First-principles data

| Compound | Space group | Case | experiment | Theory | Remark | Result |
|---|---|---|---|---|---|---|
| Na2CdPb | F-43m | neutral Pb vacancy, 32-atom cell | - | PBEsol | - | average outward displacement of the defect's nearest neighbors -0.230 Å; maximum host-atom displacement 0.533 Å |
| trigonal TaSi4C5 | P3m1 | substitutional B on the C site (B_C) (site 3 of 5), 1 in 20 | - | r2SCAN | - | cell length a 3.144 Å; lattice parameter c 13.10 Å; average of the 4 shortest interatomic distances from the doping site 2.043 Å; volume change per atom 0.579 % |
| rhombohedral InGaSe2 | R3m | ultrathin sheet, 2 layers | - | r2SCAN+D3(BJ) | doubtful | conduction band minimum below the vacuum level 4.6 eV |
| tetradymite-type Bi2Se2Te | - | ultrathin sheet, 1 layer | bulk Bi2Se2Te (alloy, R-3m): band gap = 0.25 eV (ARPES at 10-80 K) | rev-vdW-DF2 | - | theoretical VBM–CBM gap 1.0 eV |
| VN | P63mc | (11-20) surface, 7.4 Å film | VN (Fm-3m): work function = 3.56 eV | PBE | - | WF 4.0 eV |
| Bi2Sb2S3Te3 | - | ultrathin sheet | - | PBE | - | ionisation energy 5.5 eV |
| BaScO2I | Cmcm | - | - | PBEsol | - | formation enthalpy -2.8 eV per atom |
| trigonal CaMg2Ni3H9 | P-3m1 | - | - | revPBE | - | N(E) within ~0.4 eV of E_F 0.141 states/eV per atom; mixing enthalpy with respect to R-3m CaNiH3 and R-3m MgNiH3 1.160 meV per atom |
| Sn3S5Se | P3m1 | neutral S vacancy (site 2 of 5), 36-atom cell, from the pure elements | - | PET-OMat-S+D3(BJ) (machine-learned potential) | - | formation enthalpy 1.9 eV |
| In2GaAlSb4 | Cm | - | - | PBE | - | minimum distance between any two atoms 2.692 Å |
| H2YGaO4 | Pm | - | - | LDA | doubtful | reciprocal of the direction-averaged inverse hole effective mass 1.626 m_e |
| monoclinic LaYO3 (0 1 0) | P21/m | 3.8 Å film | - | r2SCAN | - | theoretical VBM–CBM gap 3.7 eV |
| monoclinic B6P5N | Cm | substitutional Ge on the B site (Ge_B) (site 4 of 4), 1 in 24 | - | r2SCAN | - | cell length a 5.439 Å; cell length b 9.378 Å; lattice parameter c 5.401 Å; average nearest-neighbor distance at the doped site 2.018 Å; volume change per atom 2.442 % |
| orthorhombic W4Ge3Si5 | Amm2 | substitutional Al on the Ge site (Al_Ge) (site 2 of 3), 1 in 6 | - | PBEsol | - | substitution energy -0.5 eV |
| tetragonal FeCo2Ni | I-4m2 | - | - | PBEsol | - | N(E) within ~0.2 eV of E_F 0.848 states/eV per atom; Fermi velocity averaged over the Fermi surface 3.072 10⁵ m/s; spin polarisation of the electronic states near the Fermi level -54.00 %; highest spin moment of any atom 2.553 Bohr magnetons |
| rock-salt HfC (0 0 1) | Fm-3m | 20.9 Å film | HfC (Fm-3m): work function = 4.63 eV | PBE | - | WF 4.1 eV |
| tetragonal YSc2N3 | I4/mmm | - | - | SevenNet-l3i5 (machine-learned potential) | - | elastic stiffness c44 125.6 GPa |
| trigonal GaAl2P2As (11-20) | P3m1 | 7.8 Å film | - | revPBE+D3(BJ) | doubtful: it includes the strain energy of another functional's geometry | surface energy per unit area 1.1 J m⁻² |
| trigonal AuCuSb2 (10-10) | P-3m1 | 3.7 Å film | - | PBE | - | WF 4.0 eV |
| tetragonal Sr2MoRuO6 (1 0 0) | I4/m | 11.2 Å film | - | PBE | - | average nearest-neighbor distance 2.036 Å; film thickness (nucleus to nucleus) 10.81 Å; minimum distance between any two atoms 1.798 Å |
| tetragonal ZrTiO4 | I-4m2 | under +1.6% of biaxial strain in the (001) plane | - | PBE | - | cell length a 3.982 Å; lattice parameter c 10.06 Å |
| HfTiC2 | P4/mmm | W substituting for Ti, 1 in 8 | - | rev-vdW-DF2 | - | N(E) within ~0.4 eV of E_F 0.199 states/eV per atom |
| hcp Rh | P63/mmc | (0001) surface, 4.3 Å film | - | PBEsol | - | surface energy per unit area 2.3 J m⁻² |
| antiperovskite Ca3PbO | Pm-3m | substitutional N on the O site (N_O), 1 in 7 | - | PBEsol | - | substitution energy 3.5 eV |
| MnCoF4 | - | (100) slab, about 10 Å thick ({110} on the underlying tetragonal axes), with H for the outermost F | - | PBEsol | - | magnetization M 1.3 μB/atom |
| C | Fd-3m | (111) surface, 8.2 Å film, hydrogen-capped | bulk C (diamond, Fd-3m): band gap = 5.5 eV (298 K) | HSE06 | - | theoretical VBM–CBM gap 3.5 eV |
| Ir2Cu | I4/mcm | (101) surface, 5.3 Å film | - | PBEsol | - | average nearest-neighbor distance 2.444 Å; film thickness (nucleus to nucleus) 4.502 Å; minimum distance between any two atoms 2.348 Å |
| cubic Cs2NbSbO6 | Fm-3m | - | - | PBEsol | - | effective mass of electrons 0.33 m_e |
| tetragonal LaNiSi | I41md | neutral antisite Si on the Ni sublattice (Si_Ni), 30-atom cell, from the pure elements | - | r2SCAN | doubtful: it includes the strain energy of another functional's geometry | formation enthalpy -0.5 eV |
| KSbO2 | C2/c | (001) surface, 6.9 Å film | - | HSE06 | - | theoretical VBM–CBM gap 2.9 eV |
| hexagonal TiMoS4 | P-6m2 | substitutional Bi on the Mo site (Bi_Mo), 1 in 4 | - | rev-vdW-DF2 | - | N(E) within ~0.4 eV of E_F 0.463 states/eV per atom |
| tetragonal Cu2Al3 | I4/mmm | substitutional Cd on the Al site (Cd_Al) (next to 8 Al and 4 Cu), 1 in 15 | - | PBEsol | - | N(E) within ~0.4 eV of E_F 0.337 states/eV per atom |